Within DFT (PBEsol), a sheet of MoO3 is found to have a lattice parameter a of 3.664 Å, a cell length b of 3.876 Å, a mean distance to the closest neighbouring atom of 1.751 Å and a vertical height h between the lowest and highest atoms of 6.229 Å.
Within PET-OMAD-S (machine-learned potential), Zr2HfTaGe4 (space group Pmmm) (+0.5% equibiaxial strain in (010)) is found to have a mean atomic volume of 18.1 A^3/atom.
Within DFT (PBEsol), α-ditin pyrophosphate (+1.5% equibiaxial strain in (001)) is found to have a mean atomic volume of 15.5 A^3/atom. Measurements on unstrained Sn2P2O7 (P-1) find a volume of 15.19 Å³/atom (293 K, diffraction).
MgBrI (space group P3m1) (-0.8% uniaxial strain parallel to [11-20]) was studied in PBE+D3(BJ) (remark: without LO-TO splitting), where its ω_max(Γ) equals 281 1/cm.
Within SevenNet-0+D3(BJ) (machine-learned potential), tetradymite-type Sb2SeTe2 (+0.75% uniaxial strain parallel to [11-20]) is found to have an energy difference ΔE with respect to the unstrained lattice of 0.183 meV/atom and an axial stress under uniaxial loading (tensile positive) of 0.258 GPa.
La2Sb (space group I4/mmm) (+0.8% equibiaxial strain in (001)) was studied in DFT (r2SCAN), where its DOS near EF (about ±0.2 eV) equals 1.212 states/eV per atom.
LaLuSc2O6 (space group P-3m1) (-0.5% equibiaxial strain in (0001)) was studied in CHGNet 0.3.0 (machine-learned potential), where its mean atomic volume equals 14.3 A^3/atom.
KNbO2S (space group P4mm) (+1.5% equibiaxial strain in (001)) was studied in DFT (PBE) (remark: without LO-TO splitting), where its ω_max(Γ) equals 468 1/cm.
Within PW91, Li2TaNbO6 (space group R-3) is found to have an electron effective mass of 0.60 m_e.
Within DFT (PBE), Mn3GaP (space group Pm-3m) (remark: not the ground state) is found to have a mass density of 5.230 g cm⁻³, a mean distance to the closest neighbouring atom of 2.374 Å, a lattice parameter a of 4.385 Å and an average distance from the P site to its 6 nearest neighbors of 2.192 Å.
CsCl-type FeCo was studied in WC, where its net spin moment equals 2.25 μB per atom. As measured, it has a saturation moment per atom of 2.5 μB (ordered CsCl type, 298 K, atomically ordered, approximate value).
Within PW91, TaWO4 (space group Cmmm) (remark: doubtful: it includes the strain energy of another functional's geometry) is found to have a ΔHf of -2.27 eV per atom.